3R-TaS2 (R3m)
functional: rev-vdW-DF2
volume: 19.3 Å^3/atom
experiment: TaS2 (Fmm2): volume 35.06 Å³/atom (diffraction)

α-FeMoO4 (C2/m)
functional: r2SCAN+U
volume: 12.9 Å^3/atom

yttrium borate (Cmcm)
functional: r2SCAN
volume: 12.2 Å^3/atom

Tl2Cu3FeSe4 (Cmme)
functional: r2SCAN
volume: 21.8 Å^3/atom

AuCdSn (F-43m)
functional: r2SCAN
volume: 23.4 Å^3/atom

BaSrNiMoO6 (F-43m)
functional: r2SCAN
volume: 12.6 Å^3/atom

CsNaCu6S4 (R3m)
functional: r2SCAN
volume: 26.2 Å^3/atom

Zr2OsPtSb2 (Pmn2_1)
functional: r2SCAN+D3
volume: 21.2 Å^3/atom

FrCs2AgAt4 (Cm)
functional: r2SCAN
volume: 51.8 Å^3/atom

ZrSi2-type hafnium disilicide
functional: PBE
volume: 16.4 Å^3/atom
experiment: volume 16.23 Å³/atom (diffraction)

LuGaTeO6 (P312)
functional: r2SCANh
volume: 11.8 Å^3/atom

AgMg2AlS4 (Pmn2_1)
functional: r2SCAN
volume: 22.0 Å^3/atom